Calculated properties

Crystal & Space group & Case & Method & Remark & Calculated energy band gap [eV] & measured \\
\hline
orthorhombic CsRbSbF5 & Amm2, #38 & +1.6% isotropic strain within the (100) plane & MS2 & - & 4.97 & - \\
rhombohedral CsRbK2ZnAs2 & R3m, #160 & - & DFT (LDA) & - & 0.64 & - \\
trigonal HfTiSe2Te2 & P-3m1, #164 & +1.5% axial strain in the [11-20] direction & HSE06+D3(BJ) & - & 0.00 & - \\
hexagonal WMo2Se2Te4 & P-6m2, #187 & - & DFT-HSE06 & - & 0.90 & - \\
monoclinic Rh2Co3Ni & C2/m, #12 & +2% axial strain in the [001] direction & HSE12s & doubtful: the cell isn't fully relaxed & 0.00 & - \\
cubic TiTaMnNi & F-43m, #216 & +1% isotropic strain within the (001) plane & DFT-HSE06 & - & 0.00 & - \\
CuAu-ordered GaAlN2 & - & - & HSEsol & - & 4.12 & - \\
rock-salt cadmium(II) sulfide & - & +4.5% axial strain in the [001] direction & DD-RSH-CAM & - & 1.33 & unstrained CdS (P63mc): band gap = 2.58 eV (at 1.3 K) \\
BaIn2AgZn & I4mm & - & AM05 & - & 0.00 & - \\
VPd2Pt & P4/mmm & - & rev-vdW-DF2 & - & 0.00 & - \\
tetragonal InSn7 & I-42m, #121 & - & DFT-r2SCAN & - & 0.00 & - \\
tetragonal Ag2TeBr4I2 & I4/m, #87 & - & DFT-HSE06 & - & 1.09 & - \\
tetragonal Hf3Zn2Sn & P4/mmm, #123 & - & DFT-HSE06 & - & 0.00 & - \\
TaRhNi4 & F-43m & - & DFT-HSE06 & - & 0.00 & - \\
tetragonal Ti2Li & I4/mmm, #139 & at the lattice parameters of Ti2Ag & DFT-HSE06 & - & 0.00 & - \\
cubic TaPtAl & F-43m, #216 & -2.4% axial strain in the [110] direction & M06-2X & - & 3.22 & - \\